compound & space group & system & experimental value & theory & remark & result \\
\hline
Sr2ZrNbO6 & P4/mmm & - & - & GGA-PBE & - & volume 14.0 Å³ per atom \\
cadmoselite (CdSe) & - & - & volume 28.05 Å³/atom (diffraction) & PBE+D3 & - & volume 28.7 Å³ per atom \\
portlandite CaH2O2 & - & +0.75% isotropic strain within the (0001) plane & - & PET-OMat-S+D3(BJ) (machine-learned potential) & - & energy relative to the unstrained cell 0.467 meV/atom; mean in-plane stress, positive in tension 0.951 GPa \\
ordered PbS0.2Te0.8 & I4/mmm & under uniaxial strain of -1.5% in the [100] direction & - & GGA-PBE & - & volume 33.6 Å³ per atom \\
ordered Ga0.25Al0.75As & Amm2 & -1.2% isotropic strain within the (100) plane & - & PET-MAD-S 1.6 (machine-learned potential) & - & volume 22.5 Å³ per atom \\
beta′-CuZn & - & - & formation enthalpy -24.1 kJ/mol (ordered) & WC & - & formation energy -0.09 eV per atom \\
Al3InAs4 & P-43m & - & - & HSE06@PBE & - & calculated band gap 1.88 eV \\
ScInN2 & P3m1 & - & - & GGA-PBE & - & calculated smallest direct gap 1.517 eV \\
MgZn4S4Se & R3m & +0.75% uniaxial strain along [1-100] & - & PET-MAD-S 1.6 (machine-learned potential) & - & volume 20.9 Å³ per atom \\
Au3Ag3Bi2 & Pmm2 & - & - & GGA-PBEsol & - & density 13.57 g/cm³; mean distance to the nearest neighbour 2.867 Å; lattice constant a 3.236 Å; lattice constant b 9.216 Å; lattice constant c 5.467 Å; mean distance from the Bi site to its 12 nearest neighbours 3.153 Å \\
FeMn3Te4 & C2/m & - & - & r²SCAN & - & largest spin moment on one atom 4.256 μB \\
BaPbHf2O6 & Amm2 & - & - & GGA-PBEsol & - & formation energy -3.09 eV per atom \\
Cr6Cu2CN & Fm-3m & +2.4% biaxial strain in the (111) plane & - & r²SCAN & - & volume 11.0 Å³ per atom \\
orthorhombic ZnGeN2 & Pna2_1 & +2% isotropic strain within the (001) plane & - & PBE+D3 & - & hole mass (harmonic mean over directions) 0.396 m_e; energy relative to the unstrained cell 10.23 meV/atom; mean in-plane stress, positive in tension 6.770 GPa \\
2H-AlN & - & ε = +2.4% along [0001], all other strain components zero & AlN (F-43m): highest zone-centre phonon 646 cm⁻¹ (film, infrared spectroscopic ellipsometry) & GGA-PBEsol & without LO-TO splitting & highest zone-center phonon 692 cm⁻¹ \\
Cd2AgZn & Fm-3m & - & - & GGA-PBE & - & lowest optical phonon at the zone centre (negative if imaginary) 86.36 cm⁻¹ \\